ScAl2N3 (P-3m1) was studied in DFT-PBEsol, where its elastic constant C33 equals 560.3 GPa, its elastic constant C44 equals 159.1 GPa, its Poisson's ratio (Hill average) equals 0.205, its longitudinal speed of sound in a polycrystal equals 10.63 km/s, its transverse speed of sound in a polycrystal equals 6.478 km/s and its elastic Debye temperature equals 1014 K.

Within PET-OMAD-S (machine-learned potential), scheelite-type calcium molybdate (I41/a) is found to have a shear modulus (Hill average) of 35.17 GPa, a Young's modulus (Hill average) of 92.19 GPa, an elastic constant C11 of 140.9 GPa, an elastic constant C12 of 66.17 GPa, an elastic constant C13 of 49.28 GPa and an elastic constant C33 of 124.1 GPa. In the lab, it shows a shear modulus of 40 GPa, a Young's modulus of 103 GPa, a C11 of 144.7 GPa (single crystal), a C12 of 66.4 GPa (tetragonal, single crystal, 298 K), a C13 of 44.8 GPa (single crystal, 293 K) and a C33 of 126.5 GPa (tetragonal, single crystal, 298 K).

Hf3NbC4 (Pm-3m) was studied in DFT-PBEsol, where its density of states within about 0.4 eV of the Fermi level equals 0.214 states/eV per atom, its shear modulus (Hill average) equals 201.7 GPa, its Young's modulus (Hill average) equals 485.2 GPa, its highest zone-centre vibration of the computed cell equals 598.6 cm⁻¹, its Poisson's ratio (Hill average) equals 0.203 and its longitudinal speed of sound in a polycrystal equals 6.767 km/s.

Within PET-OMAD-S (machine-learned potential), ordered In0.5Al0.5N (R3m) (-0.8% isotropic strain within the (0001) plane) is found to have a volume of 12.8 Å³/atom.

KSnAs (P63mc) was studied in rev-vdW-DF2, where its volume equals 32.4 Å³/atom. In experiments on it, the volume is 31.21 Å³/atom (diffraction).

GeO2 (I41/amd) was studied in rigid-ion Morse (force field), where its volume equals 10.2 Å³/atom. In experiments on GeO2 (P42/mnm), the volume is 9.26 Å³/atom (diffraction).

indium(I) iodide (InI) (P63/mmc) was studied in DFT-PBE, where its energy of formation equals -0.77 eV/atom. Measurements on InI (Cmcm) find a formation enthalpy of -116.3 kJ/mol (298 K).

Within DFT-PBEsol, MoAg2 (Immm) is found to have a density of states within about 0.2 eV of the Fermi level of 1.005 states/eV per atom, a mean Fermi velocity of 3.016 10⁵ m/s, a spin polarisation near the Fermi level of 24.36 %, a shear modulus (Hill average) of 39.54 GPa, a Young's modulus (Hill average) of 110.0 GPa and a largest spin moment on one atom of 0.520 μB.

B19 TiPt (Pmma) was studied in DFT-PBEsol (remark: without LO-TO splitting), where its top optical phonon equals 258 cm-1.

epsilon-ZrH2 (I4/mmm) was studied in DFT-r2SCAN, where its density of states within about 0.2 eV of the Fermi level equals 0.176 states/eV per atom and its mean Fermi velocity equals 4.869 10⁵ m/s.

Within revTPSS, InAl2P2As (I-4m2) is found to have a volume of 23.0 Å³/atom.

A15 triniobium tin (Pm-3n) was studied in SCAN, where its density of states within about 0.2 eV of the Fermi level equals 1.379 states/eV per atom.

Within PET-OMAD-S (machine-learned potential), Cs2NaInF6 (Fm-3m) is found to have a volume of 17.5 Å³/atom. In the lab, it shows a volume of 17.65 Å³/atom (diffraction).

Within DFT-r2SCAN, kotulskite (PdTe) (P63/mmc) is found to have a phonon-limited resistivity at 300 K of 27.2 μΩ cm. As measured, it has a resistivity of 61.7 μΩ cm (NiAs-type hexagonal, single crystal, 300 K, four-probe resistivity).

Within HSE06@PBE, rock-salt barium selenide (-1% isotropic strain within the (001) plane) is found to have a theoretical smallest direct gap of 2.891 eV. Experimentally, unstrained BaSe (NaCl structure, Fm-3m) has a smallest direct gap of 3.66 eV (2 K, at X).

Mo (Im-3m) (+3% uniaxial strain along [111]) was studied in DFT-PBEsol, where its phonon-limited resistivity at 300 K equals 5.6 μΩ cm. In experiments on unstrained Mo (Im-3m), the resistivity is 5.17 μΩ cm (273 K).

Within PW91, TiRu3Al2 (P-3m1) is found to have a density of states within about 0.2 eV of the Fermi level of 0.619 states/eV per atom.

BaZn (R-3m) was studied in PET-OMAD-S (machine-learned potential), where its volume equals 31.9 Å³/atom.

Within PET-OMAD-S (machine-learned potential), Ga2YN3 (I-4m2) is found to have a volume of 13.3 Å³/atom.

TaGa3 (Pm-3m) was studied in DFT (LDA), where its theoretical band gap equals 0.00 eV.

Within DFT-PBEsol, YSc2InN4 (Cmmm) is found to have an energy of formation of -1.41 eV/atom.

In3NP2 (P3m1) was studied in DFT-PBEsol, where its elastic constant C44 equals 28.02 GPa, its Poisson's ratio (Hill average) equals 0.323, its Vickers hardness (empirical estimate) equals 4.682 GPa, its longitudinal speed of sound in a polycrystal equals 4.722 km/s, its transverse speed of sound in a polycrystal equals 2.416 km/s and its elastic Debye temperature equals 288.0 K.

Within DFT-r2SCAN, ordered AlP0.5As0.5 (R-3m) is found to have a bulk modulus of 99 GPa.

Within DFT-PBEsol, HfV2NbN4 (P-6m2) (remark: doubtful) is found to have a density of 9.236 g/cm³.